Task: estimate the DFT (PBE) result for TiO2 (P42/nmc).
Answer: V/N 10 Å³ per atom
Experiment gives TiO2 (P42/mnm) a volume of 10.40 Å³/atom (diffraction).

Task: estimate the DFT (PBEsol) result for α-ReCsO4.
Answer: V/N 21 Å³ per atom

Q: What does DFT (PBE) give for GaTa2Sc2As (F222)?
A: The V/N is 18 Å³ per atom.

Q: What does CHGNet 0.3.0 (machine-learned potential) give for Heusler Ni2MnGe?
A: The V/N is 12 Å³ per atom.

Q: What does DFT (PBE) give for spinel ZnCr2S4 (Fd-3m)?
A: The V/N is 18 Å³ per atom.
Experimentally, ZnCr2S4 (Fd-3m) has a volume of 17.78 Å³/atom (diffraction).

Task: estimate the PET-OMAD-S (machine-learned potential) result for orthorhombic V2O5 (Pmmn).
Answer: V/N 13 Å³ per atom
Experimentally, it has a volume of 12.80 Å³/atom (292 K, diffraction).

Task: estimate the MACE-MPA-0 (machine-learned potential) result for cubic Li2S.
Answer: V/N 16 Å³ per atom
When it is measured, the volume is 15.62 Å³/atom (diffraction).

Task: estimate the DFT (PBEsol) result for NbTi2Zr2N5 (Immm).
Answer: V/N 11 Å³ per atom

Task: estimate the DFT (PBEsol) result for ordered Sn0.5Ge0.5Se0.5Te0.5 (R3m).
Answer: V/N 26 Å³ per atom

Q: What does PET-MAD-S 1.6 (machine-learned potential) give for In (Im-3m)?
A: The V/N is 26 Å³ per atom.
Experiment gives In (I4/mmm) a volume of 25.49 Å³/atom (diffraction).

Task: estimate the DFT (PBE) result for ordered Ba0.5Sr0.5TiO3 (R3m).
Answer: V/N 13 Å³ per atom

Q: What does DFT (PBE) give for ordered YSc1.5In1.5N4 (Pmm2)?
A: The V/N is 13 Å³ per atom.